Simulation summary

PET-OMat-S (machine-learned potential) run on AlNiCoNb (P4mm) finished: bulk modulus K = 179 GPa
PET-OMat-S (machine-learned potential) run on Si3As4 (P-43m) finished: bulk modulus K = 55 GPa
PBE run on wurtzite InSb, under 0.5 GPa pressure finished: bulk modulus K = 39 GPa [measured: InSb (zincblende, F-43m) at ambient pressure: bulk modulus = 47.4 GPa]
MACE-MPA-0+D3(BJ) (machine-learned potential) run on ordered Zn2Ge0.5Si0.5O4 (I-4) finished: bulk modulus K = 125 GPa
PBE run on MgCu2-type Pt2Ba finished: bulk modulus K = 103 GPa
PET-MAD-S 1.6 (machine-learned potential) run on SnSrSe2 (Fd-3m) finished: bulk modulus K = 48 GPa
LDA run on PbSe (Fm-3m), at the lattice parameters of PbS finished: bulk modulus K = 92 GPa [measured: unstrained PbSe (Fm-3m): bulk modulus = 50 GPa]
r²SCAN run on L12 Al3Zr finished: bulk modulus K = 112 GPa
MACE-MPA-0 (machine-learned potential) run on Ni2IrPtSi4 (Pm) finished: bulk modulus K = 177 GPa
PBEsol run on NbP (I4_1md) finished: bulk modulus K = 203 GPa [measured: bulk modulus = 207 GPa (synchrotron XRD in a diamond anvil cell)]
PBEsol run on PbGeSTe (R3m) finished: bulk modulus K = 42 GPa
PET-OMAD-S (machine-learned potential) run on ZrSe2 (P21/c) finished: bulk modulus K = 57 GPa
PET-MAD-S 1.6 (machine-learned potential) run on Bi3Al2Ga (P3m1) finished: bulk modulus K = 44 GPa
MACE-MPA-0 (machine-learned potential) run on PbGe (F-43m), on the lattice of SnGe finished: bulk modulus K = 84 GPa
CHGNet 0.3.0 (machine-learned potential) run on HfOS (P2_13) finished: bulk modulus K = 99 GPa
MACE-MPA-0 (machine-learned potential) run on Al2GaYN4 (Cm) finished: bulk modulus K = 149 GPa
PET-OMat-S+D3(BJ) (machine-learned potential) run on NbTi2VO8 (Cm) finished: bulk modulus K = 170 GPa
PBEsol run on HfPN3 (Amm2) finished: bulk modulus K = 176 GPa
rVV10 run on TiPbO3 (Pm-3m), under 5 GPa pressure finished: bulk modulus K = 200 GPa [measured: TiPbO3 (tetragonal perovskite, P4mm) at ambient pressure: bulk modulus = 82.4 GPa (Birch-Murnaghan fit, K0' assumed 4.0, X-ray diffraction compression)]
PET-OMat-S (machine-learned potential) run on CoLi3F6 (R-3) finished: bulk modulus K = 51 GPa
PBEsol run on CuCoZr2 (Pm) finished: bulk modulus K = 148 GPa
LDA run on ordered HgSe0.5Te0.5 (P3m1) finished: bulk modulus K = 51 GPa
PBEsol run on GaFe (Pm-3m) finished: bulk modulus K = 200 GPa
PET-OMat-S (machine-learned potential) run on Bi2Co2NbSc (R3m) finished: bulk modulus K = 110 GPa